Simulation summary

At the hybrid DFT (HSE06) level, K$_2$V$_2$Br$_5$Cl (space group Amm2) (remark: not the ground state) shows a computed band gap of 3.22 eV.

According to hybrid DFT (HSE06), ZrTa$_2$Rh$_9$ (space group P-3m1) has a computed band gap of 0.00 eV.

At the DFT (LDA) level, Ge$_5$C$_3$ (space group Cm) (+2% biaxial strain in the (001) plane, other dimensions held) shows a computed band gap of 0.00 eV.

At the hybrid DFT (HSE06) level, CsAuCdSe$_2$ (space group Cmme) (+0.75% biaxial strain in the (001) plane) shows a computed band gap of 2.71 eV.

According to hybrid DFT (HSE06), SiO$_2$ (space group Ama2) has a computed band gap of 7.47 eV. When SiO2 (amorphous, fused silica) is measured, the band gap is 9.0 eV (298 K).

At the OFR2 level, SnPb2CGe2 (space group I-4m2) shows a computed band gap of 0.00 eV.

According to DFT (LDA), beta-Mg$_2$Si (at 3 GPa) (remark: doubtful: the gap is so narrow that the bands may be crossed or inverted) has a computed band gap of 0.05 eV. Experimentally, Mg2Si (Fm-3m) at ambient pressure has a band gap of 0.8 eV (approximate value).

At the evGW0@r2SCAN level, Ag$_3$PS$_4$ (space group Pmn2$_1$) (+0.5% biaxial strain in the (100) plane) shows a computed band gap of 2.17 eV. Experiment gives unstrained Ag3PS4 (Pmn21) a band gap of 2.43 eV (powder, diffuse reflectance).

At the B1WC level, Sc$_2$InAlN$_4$ (space group C2/m) shows a computed band gap of 2.73 eV.

At the PBEsol+D3(BJ) level, Si3GeO8 (space group Cc) shows a computed band gap of 4.71 eV.

According to revM11, Na$_2$SrSnBr$_6$ (space group R3) has a computed band gap of 8.65 eV.

According to GW (G0W0@r2SCAN), Ba3SrH6Br2 (space group Cm) has a computed band gap of 3.98 eV.